Simulation summary

wurtzite ZnS (P63mc), +1.5% biaxial strain in the (10-10) plane; PBEsol; electron effective mass: 0.17 electron masses; vs expt.: unstrained ZnS (P63mc): electron mass = 0.28 m_e (experimental value quoted from Madelung's 1992 compilation)
spinel CoO₄Rh₂, under biaxial strain of -1.5% in the (001) plane; PBE; magnetic moment: 0.43 μB per atom
tetragonal CaGe₂ (I4/mmm, #139); LDA; bulk modulus: 58 GPa
Br₄CoCr₃S₄, sheet, uniaxial ε = +2.4% along the shortest lattice translation; PBE; magnetic moment: 0.75 μB per atom
cubic AgLa (Pm3̄m, #221); PBEsol; density of states within about 0.2 eV of the Fermi level: 1.061 states/eV per atom; mean Fermi velocity: 4.704 10⁵ m/s; shear modulus (Hill average): 14.07 GPa; Young's modulus (Hill average): 39.07 GPa; elastic constant C11: 66.81 GPa; elastic constant C12: 54.25 GPa; vs expt.: C11 = 60.3 GPa (270 K, elastic constant measurement), C12 = 43.2 GPa (270 K, elastic constant measurement)
tetragonal CoNiRuSi₆ (I4mm, #107); MACE-MPA-0 (machine-learned potential); volume: 13.8 Å³ per atom
In2BAs3 (P3m1), -1% uniaxial strain along [0001]; PBEsol; volume: 23.0 Å³ per atom
rutile VO2 (P42/mnm), spins alternating (001) planes; LDA+U (remark: doubtful: it includes the strain energy of another functional's geometry); energy relative to the ferromagnetic start: 35.80 meV per V atom
ScGe2NbO6 (Amm2), -1% biaxial strain in the (001) plane; PET-MAD-S 1.6 (machine-learned potential); volume: 13.5 Å³ per atom
trigonal PtSSe₃V (P3m1, #156), under biaxial strain of +1.6% in the (0001) plane; LDA; magnetic moment: 0.20 μB per atom
hexagonal Fe₂InSb (P6̄m2, #187); PBE (remark: doubtful: it includes the strain energy of another functional's geometry); formation energy: 0.07 eV per atom
CoPtPd2Ni4 (P4mm); EAM (force field); elastic constant C44: 91.66 GPa; Poisson's ratio (Hill average): 0.355; longitudinal speed of sound in a polycrystal: 4.764 km/s; transverse speed of sound in a polycrystal: 2.261 km/s; elastic Debye temperature: 327.9 K
rhombohedral ordered AlP₀.₆As₀.₄ (R3m, #160); GFN1-xTB (tight binding); elastic constant C44: 29.68 GPa; Poisson's ratio (Hill average): 0.287; Vickers hardness (empirical estimate): 5.158 GPa; longitudinal speed of sound in a polycrystal: 6.257 km/s; transverse speed of sound in a polycrystal: 3.418 km/s; elastic Debye temperature: 408.4 K
rhombohedral AuBiClSb (R3m, #160), under an applied pressure of 1 GPa; PBE+D3(BJ); hole mass (harmonic mean over directions): 0.207 m_e
cubic O₃SnSr (Pm3̄m, #221); PET-OMat-S+D3(BJ) (machine-learned potential); volume: 13.7 Å³ per atom; vs expt.: O3SnSr (Pnma): volume = 13.07 Å³/atom (diffraction)
ZrPtGe (F-43m); SCAN; elastic constant C44: 89.21 GPa
monoclinic FeRbTe₂ (C2/c, #15); MS2 (remark: doubtful: it includes the strain energy of another functional's geometry); formation energy: -0.49 eV per atom
trigonal NbS₂ (P3̄m1, #164); rev-vdW-DF2; elastic constant C13: 13.28 GPa; elastic constant C33: 55.65 GPa; elastic constant C44: 18.63 GPa; Poisson's ratio (Hill average): 0.209
hexagonal CdCo (P6̄m2, #187); MACE-MPA-0 (machine-learned potential); shear modulus (Hill average): 38.14 GPa; Young's modulus (Hill average): 102.9 GPa; elastic constant C11: 162.8 GPa; elastic constant C12: 107.4 GPa; elastic constant C13: 71.97 GPa; elastic constant C33: 197.0 GPa
orthorhombic ordered Sn₀.₅Ge₀.₅O (Cmc2₁, #36); rev-vdW-DF2; hole mass (harmonic mean over directions): 1.010 m_e
rhombohedral ClNPb₂ (R3̄m, #166), under an applied pressure of 1 GPa; PBE; change in volume: -1.805 %
rhombohedral Sc₂Te₃ (R3̄m, #166); PBE+D3(BJ); density: 5.526 g/cm³; mean distance to the nearest neighbour: 2.859 Å; lattice constant a: 4.060 Å; lattice constant c: 29.85 Å; mean distance from the Sc site to its 6 nearest neighbours: 2.914 Å; vs expt.: Sc2Te3 (phase not stated): density = 5.29 g/cm³
cubic CrN₂Ti (Fd3̄m, #227); PET-OMat-S (machine-learned potential); formation energy: -1.10 eV per atom
TlGaSeTe (P-6m2), -0.75% uniaxial strain along [1-100]; PBE+D3(BJ); lattice constant a: 4.076 Å; lattice constant c: 16.48 Å; density: 6.702 g/cm³; mean distance to the nearest neighbour: 2.685 Å; shortest distance from Se to its first shell of neighbours: 2.565 Å; longest distance from Se to its first shell of neighbours: 2.575 Å